Simulation summary

formula & space group & case & method & remark & result & measured \\
\hline
YAu2Al & Fm-3m & - & SCAN & - & mean density of states in a window of roughly ±0.2 eV centred on E$_{F}$ 0.398 states/eV per atom; ⟨v$_{F}$⟩ 8.624 10⁵ m/s & - \\
PbBiVO$_{5}$ & P$\bar{1}$, triclinic & P = 5 GPa & HSE06 & - & calculated electronic band gap 3.65 eV & - \\
WPt$_{5}$ & P$\bar{6}$2m, hexagonal & P = 3 GPa & r²SCAN & without LO-TO splitting & highest Γ-point phonon frequency 188 1/cm & - \\
Sn2Te2SeS & Pm & - & AM05 & - & mean density of states in a window of roughly ±0.2 eV centred on E$_{F}$ 0.341 states/eV per atom & - \\
Sr$_{2}$H$_{4}$SeS$_{3}$ & Cm, monoclinic & -2% uniaxial strain parallel to [001] & rVV10 & without LO-TO splitting & highest Γ-point phonon frequency 2576 1/cm & - \\
ScAsS$_{2}$ & C2/c, monoclinic & - & GGA-PBEsol & - & mean atomic volume 21.2 Å³/atom & - \\
arsenic trisulfide & C2/m, monoclinic & in the unit cell of As$_{2}$Se$_{3}$ & r²SCAN+D3(BJ) & - & average nearest-neighbor distance ⟨d$_{NN}$⟩ 2.310 Å; average S-site bond length (first coordination sphere) 2.488 Å & - \\
HfZrTiSe$_{6}$ & P312, trigonal & - & LDA & doubtful: it includes the strain energy of another functional's geometry & HfTi$_{2}$Se$_{6}$–HfZr$_{2}$Se$_{6}$ mixing energy (P$\bar{3}$1m endmembers as reference) 9.605 meV per atom & - \\
ordered PbS$_{0.4}$Se$_{0.4}$Te$_{0.2}$ & R3m, rhombohedral & - & HSE06 & - & formation energy per atom -0.55 eV atom⁻¹ & - \\
NaOsF$_{6}$ & R$\bar{3}$m, rhombohedral & - & LDA & - & mean atomic volume 12.2 Å³/atom & - \\
Sc$_{3}$Ni$_{2}$Zn & P4/mmm, tetragonal & +1.2% (100) biaxial strain & PET-OMat-S (machine-learned potential) & without LO-TO splitting & highest Γ-point phonon frequency 249 1/cm & - \\
Mg$_{2}$AsPSe$_{6}$ & R3, rhombohedral & - & MACE-MPA-0+D3(BJ) (machine-learned potential) & - & G$_{H}$ 15.08 GPa; E$_{Hill}$ 38.07 GPa; maximum zone-centre vibrational frequency of the computational cell 418.8 1/cm; MgPSe$_{3}$–MgAsSe$_{3}$ mixing energy (R$\bar{3}$ endmembers as reference) 8.509 meV per atom; ν$_{H}$ 0.262 & - \\
YAgCu & I4mm, tetragonal & - & PET-OMAD-S (machine-learned potential) & - & G$_{H}$ 31.41 GPa; E$_{Hill}$ 84.06 GPa; stiffness matrix element C11 105.5 GPa; stiffness matrix element C12 70.77 GPa; stiffness matrix element C13 75.28 GPa; stiffness matrix element C33 131.6 GPa & - \\
wurtzite boron phosphide & - & (10$\bar{1}$0) in-plane biaxial strain of +1.5%, no out-of-plane cell relaxation & HSE06 & - & calculated minimum direct band gap 3.568 eV & BP (F-43m): smallest direct gap 4.25 eV (film, photo- and electroreflectance) \\
SnPbGe$_{4}$ & Imm2, orthorhombic & - & HSE06 & - & calculated electronic band gap 0.00 eV & - \\
CaGeTe$_{2}$ & Pm, monoclinic & - & GGA-PBEsol & doubtful & average ε$_{∞}$ 17.19; long-wavelength index of refraction (isotropic average) 4.146 & - \\
Au$_{2}$Pd$_{2}$In & C2/m, monoclinic & in the unit cell of Au$_{2}$Cu$_{2}$In & HSE06 & - & mean density of states in a window of roughly ±0.2 eV centred on E$_{F}$ 0.270 states/eV per atom & - \\
In2GeS & R-3m & - & GGA-PBEsol & without LO-TO splitting & highest Γ-point phonon frequency 161 1/cm & - \\
Rb$_{2}$SrSnTe$_{4}$ & I$\bar{4}$2m, tetragonal & - & GGA-PBEsol & - & lowest optical-branch frequency at the BZ center (negative for an imaginary mode) 43.96 1/cm & - \\
tetragonal Cu$_{4}$PtRuMg$_{2}$ & I4/mmm & - & GGA-PBEsol & - & stiffness matrix element C13 134.1 GPa; stiffness matrix element C33 187.8 GPa; stiffness matrix element C44 100.5 GPa; largest on-site spin moment 0.226 μ_B; ν$_{H}$ 0.328; aggregate compressional wave velocity V$_{P}$ 4.898 km s⁻¹ & - \\
Sc2InAlN4 & Pm & +0.5% biaxial strain in the (010) plane & G0W0+BSE & - & index of refraction n at a wavelength of 589 nm accounting for electron-hole attraction 2.614 & - \\
ordered ZrVSn$_{0.25}$Ge$_{0.75}$ & I4mm, tetragonal & - & GGA-PBEsol & - & volumetric mass density 7.326 g/cm^3; average nearest-neighbor distance ⟨d$_{NN}$⟩ 2.642 Å; a-axis lattice constant 5.276 Å; unit cell dimension c 14.74 Å; average distance from Sn to its 9 nearest neighbors 2.757 Å; average distance from Ge to its 9 nearest neighbors 2.696 Å & - \\
ordered InAs$_{0.5}$P$_{0.25}$Sb$_{0.25}$ & I$\bar{4}$, tetragonal & - & GGA-PBEsol & - & B$_{0}$ 54 GPa & - \\
ordered GeS$_{0.125}$Se$_{0.75}$Te$_{0.125}$ & Cmmm, orthorhombic & - & r²SCAN & - & mean atomic volume 22.4 Å³/atom & - \\
Sr2BaAl & P4mm & - & SevenNet-0 (machine-learned potential) & - & mean atomic volume 45.1 Å³/atom & - \\
BeAl$_{2}$Se$_{4}$ & I$\bar{4}$, tetragonal & - & GGA-PBEsol & - & B$_{0}$ 49 GPa & - \\
Pd$_{3}$Pt$_{3}$Ag$_{2}$ & C2/m, monoclinic & - & HSE06 & - & calculated electronic band gap 0.00 eV & - \\
CdI2-type hafnium ditelluride & - & - & SCAN & - & mean density of states in a window of roughly ±0.4 eV centred on E$_{F}$ 0.230 states/eV per atom & - \\
Gd3CoSn & Pm-3m & - & PET-OMat-S (machine-learned potential) & - & G$_{H}$ 20.12 GPa; E$_{Hill}$ 53.97 GPa; stiffness matrix element C11 84.45 GPa; stiffness matrix element C12 42.77 GPa; stiffness matrix element C44 19.65 GPa; ν$_{H}$ 0.341 & - \\
BaNi$_{3}$Li$_{2}$ & P6/mmm, hexagonal & in the unit cell of BaNi$_{3}$Zn$_{2}$ & r²SCAN & - & mean density of states in a window of roughly ±0.2 eV centred on E$_{F}$ 0.399 states/eV per atom; largest on-site spin moment 0.000 μ_B; orientationally averaged unscreened plasma frequency 2.892 eV; ab-plane unscreened plasma frequency 3.220 eV; Drude ħω_p (c-axis component) 2.084 eV; product of resistivity and electron mean free path, averaged over directions 22.62 10⁻¹⁶ Ω m² & - \\
alpha-N & Pa-3 & - & vdW-DF3-opt1 & - & mean atomic volume 19.9 Å³/atom & - \\
Sr2SSe & R3m & - & PET-OMat-S+D3(BJ) (machine-learned potential) & - & directionally averaged lattice thermal conductivity κ$_{L}$ at room temperature 4.926 W/(m K); κ$_{lat}$ ⊥ c at room temperature 4.875 W/(m K); κ$_{ph}$ ∥ c at room temperature 5.027 W/(m K); directionally averaged lattice thermal conductivity at room temperature without isotope scattering 5.005 W/(m K) & - \\